Simulation summary

Calculations on orthorhombic AsCaCu₄Sb (space group Cmmm, no. 65) (under 12 GPa pressure) with HSE06 hybrid DFT yield a near-Fermi-level density of states (DOS, window half-width ≈ 0.4 eV) of 0.128 states/eV per atom.
Calculations on trigonal C₄Pb₇Si (space group P3m1, no. 156) (under 2 GPa pressure) with r2SCAN+rVV10 yield a volume strain ε_V of -4.157 %.
With r2SCAN meta-GGA, we obtain for orthorhombic O₇TaY₃ (space group Cmcm, no. 63) ([001], [100] shear strain component = +4.5%) a hole effective mass m_h* harmonically averaged over directions of 1.792 m_e, an elastic strain energy of 8.576 meV/atom and a shear stress τ of 4.612 GPa.
With rev-vdW-DF2, we obtain for monoclinic O₆Pt₂Sn (space group C2/m, no. 12) ([001], [010] shear strain component = +1.5%) (remark: doubtful) a CBM effective mass of 1.17 m_e.
With MACE-MPA-0 (machine-learned potential), we obtain for orthorhombic Cu₂La₂O₅ (space group Pbam, no. 55) (-2.4% equibiaxial strain in (001)) a V/N of 12.2 A^3/atom. Measurements on unstrained Cu2La2O5 (Pbam) find a volume of 12.44 Å³/atom (10 K, diffraction).
Calculations on monoclinic FeSe₂Tl (space group C2/m, no. 12) (ε_[010] = -1%, uniaxial) with DFT (PBEsol) (remark: not the ground state; doubtful) yield a V/N of 22.8 A^3/atom. In the lab, unstrained FeSe2Tl (C2/m) shows a volume of 25.75 Å³/atom (diffraction).
With SCAN, we obtain for SrGeBr6 (space group R-3m) a hole effective mass m_h* harmonically averaged over directions of 2.340 m_e.
With DFT (PBEsol), we obtain for NpN (space group Fm-3m) a density of 15.12 g cm⁻³, an average nearest-neighbour interatomic distance of 2.398 Å, a lattice parameter a of 4.796 Å and an average nearest-neighbor distance at the 6-coordinate N site of 2.398 Å. Experiment gives it a density of 14.191 g/cm³ (X-ray density) and a = 4.897 Å (300 K).
Calculations on trigonal ordered Hf₀.₂Ti₀.₈S₂ (space group P3̄m1, no. 164) (+3% equibiaxial strain in (0001)) with rev-vdW-DF2 yield a V/N of 20.4 A^3/atom.
With PET-OMAD-S (machine-learned potential), we obtain for tetragonal Co₂RuTa (space group P4/mmm, no. 123) (ε_[100] = -1.2%, uniaxial) an elastic strain energy of 1.145 meV/atom and an axial stress under uniaxial loading (tensile positive) of -2.467 GPa.
With r2SCAN meta-GGA, we obtain for triclinic C₁₈H₁₆Cl₂N₄Pd (space group P1̄, no. 2) (under 1 GPa pressure) (remark: doubtful) a hole effective mass m_h* harmonically averaged over directions of 6.468 m_e.
Calculations on monoclinic IrMn₃Ni₂Si₆ (space group C2/m, no. 12) with r2SCAN meta-GGA yield a density of 8.027 g cm⁻³, an average nearest-neighbour interatomic distance of 2.391 Å, a lattice parameter a of 8.031 Å, a unit cell dimension b of 5.538 Å, a c of 6.217 Å and a ∠(a, c) of the conventional cell of 105.8 deg.
Calculations on La2YMn4Sn4 (space group Immm) (at 6 GPa) with HISS (remark: not the ground state) yield a V/N of 23.1 A^3/atom.
Calculations on monoclinic CdCu₂SeSnTe₃ (space group Cm, no. 8) with MACE-MPA-0 (machine-learned potential) yield a bulk elastic modulus of 43 GPa.
Calculations on HfPd9Ga2 (space group P4/mmm) with HSE06 hybrid DFT yield an E_form of -0.78 eV/atom.
Calculations on trigonal K₂N₂Ti (space group P3̄m1, no. 164) (+2.4% equibiaxial strain in (0001)) with rev-vdW-DF2 yield a near-Fermi-level density of states (DOS, window half-width ≈ 0.2 eV) of 0.482 states/eV per atom, an elastic strain energy of 11.33 meV/atom and a mean in-plane normal stress in the tension-positive convention of 3.896 GPa.
Calculations on monoclinic Ta₂Ti₅ (space group C2/m, no. 12) with SevenNet-0 (machine-learned potential) yield a lowest optical phonon frequency at Γ (imaginary shown as negative) of 58.20 cm-1.
With HSE06 hybrid DFT, we obtain for monoclinic O₉Pb₃SnTiZr (space group Cm, no. 8) (-1.5% equibiaxial strain in (010)) a calculated band-gap energy of 3.64 eV.
With r2SCAN meta-GGA, we obtain for hexagonal GaNiTa (space group P6̄2m, no. 189) (-2% equibiaxial strain in (0001)) a V/N of 13.8 A^3/atom.
Calculations on MgBi2O4 (space group C2/m) (at 1.5 GPa) with GAM yield a CBM effective mass of 0.69 m_e.
Calculations on orthorhombic BiCuO₂ (space group Immm, no. 71) with PBE0 yield a calculated band-gap energy of 2.32 eV.
With MACE-MPA-0 (machine-learned potential), we obtain for monoclinic InSb₃Sn₂ (space group Cm, no. 8) (remark: without LO-TO splitting) a highest optical phonon frequency at Γ of 163 cm-1.
Calculations on Pb2CoTeO6 (space group R-3) (+2.4% uniaxial strain along [0001]) with DFT (PBEsol) yield a magnetization M of 0.30 Bohr magnetons per atom.
With PET-MAD-S 1.6 (machine-learned potential), we obtain for triclinic Au₅LaS₄ (space group P1̄, no. 2) an E_form of -0.63 eV/atom.
Calculations on hexagonal MgNi₂Te₃ (space group P6₃22, no. 182) with HISS yield a V/N of 20.4 A^3/atom.
Calculations on cubic Ba₄Pt (space group Pm3̄m, no. 221) with HSE06 hybrid DFT yield a calculated band-gap energy of 0.00 eV.
Calculations on V7Fe (space group I4/mmm) with MACE-MPA-0 (machine-learned potential) yield a V/N of 12.9 A^3/atom.
Calculations on trigonal Co₂PtSi₄W₂ (space group P3m1, no. 156) with PET-OMat-S (machine-learned potential) yield a Voigt–Reuss–Hill shear modulus of 35.13 GPa, a Young's modulus (Voigt–Reuss–Hill average) of 99.03 GPa, a C11 of 229.0 GPa, a C12 of 138.2 GPa, a C13 of 169.6 GPa and a C33 of 241.6 GPa.
Calculations on kyanite (Al2SiO5) (space group P-1) (-2.4% uniaxial strain along [100], other dimensions held) with r2SCAN+D4 yield a CBM effective mass of 0.43 m_e.
With SCAN+rVV10, we obtain for fcc Ar (space group Fm-3m) (+0.8% biaxial strain in the (111) plane) (remark: doubtful) a hole effective mass m_h* harmonically averaged over directions of 2.382 m_e.
With r2SCAN meta-GGA, we obtain for hexagonal CuGa₂Sc₆ (space group P6̄2m, no. 189) a V/N of 20.8 A^3/atom.
With r2SCAN meta-GGA, we obtain for rhombohedral O₄V₂Zn (space group R3m, no. 160) (collinear AFM, moments changing sign from one (112̄0) plane to the next) (remark: doubtful: the cells may be in different spin or electronic states, so their differences needn't come from the stated change) a near-Fermi-level density of states (DOS, window half-width ≈ 0.4 eV) of 0.363 states/eV per atom, a spin polarization around the Fermi energy of 22.32 % and a maximum site-projected spin moment of 1.333 μ_B. When O4V2Zn (spinel) is measured, the ordered moment is 0.6 μB (for V, approximate, below Néel temperature).